Simulation summary

| crystal | space group | case | theory | remark | result | measured |
|---|---|---|---|---|---|---|
| 1T-NiTe2 | P-3m1 | - | PBEsol | - | calculated E_g 0.0 eV | band gap 0 eV (a metal, no gap) |
| Ni5Ag2 | C2/m | (100) surface, 10.2 Å film | EAM (force field) | - | E_surf 1.5 J m⁻² | - |
| Sc₂AlGa₃N₆ | C2/m, No. 12 | - | PBE | - | calculated E_g 2.1 eV | - |
| Cu₂InAlSe₄ | I4̄, No. 82 | neutral Al interstitial (Alᵢ), 32-atom simulation cell, with respect to the elemental phases | LDA | doubtful: it includes the strain energy of another functional's geometry | formation enthalpy 2.1 eV | - |
| TiSSe | P3m1 | sheet, 3 layers | PBEsol | - | DOS near E_F (about ±0.2 eV) 0.247 states/eV per atom | - |
| HfSiO₄ (hafnium silicate) | F4̄3m, No. 216 | (110) slab, 11.7 Å thick layer | PBE | - | ionization potential (IP) 5.5 eV | - |
| HfSe₂ (hafnium diselenide) | P3̄m1, No. 164 | Br substituting for Se (Br(Se)), -0.75% equibiaxial strain parallel to (0001), Br doping level 25% | PBEsol | - | calculated HOMO-LUMO gap 0.000 eV | - |
| CdZnSSe | R3m, No. 160 | - | PBEsol | - | unit cell dimension a 4.051 Å; c-axis lattice parameter 19.89 Å | - |
| (010) In₂GaAs₂Sb surface | Cm, No. 8 | 4.3 Å thick layer | PBEsol | - | E_surf 0.4 J m⁻² | - |
| TaSe₂ (tantalum diselenide) | - | neutral Ta vacancy defect (Vac(Ta)) in a sheet, 36-atom supercell | PBEsol | - | workfunction 5.5 eV | - |
| MoSSe | P3̄m1, No. 164 | ultrathin sheet, 3L | HSE06@PBE | - | calculated E_g 1.2 eV | MoSSe (Janus 1H monolayer, P3m1): optical gap 1.75 eV (monolayer, 77 K, photoluminescence) |
| CoNiSi4 | R-3m | - | PBEsol | doubtful: it includes the strain energy of another functional's geometry | formation energy -0.5 eV atom⁻¹ | - |
| Ga3PAs2 | I-4m2 | (100) surface, 5.9 Å film | PBEsol+D3 | - | ionization potential (IP) 5.1 eV | - |
| Co2GeSi | P21 | (100) surface, 9.1 Å film | LDA | doubtful: it includes the strain energy of another functional's geometry | E_surf 1.9 J m⁻² | - |
| LiInOTe | Pmm2, No. 25 | Ga substituting for In (Ga(In)), substituted fraction x = 1/8 | PBE | - | DOS near E_F (about ±0.4 eV) 0.204 states/eV per atom | - |
| FeSbO₄ (iron antimonate) | I4₁md, No. 109 | (110) slab, 4.7 Å thick layer | PBE | - | workfunction 6.6 eV | - |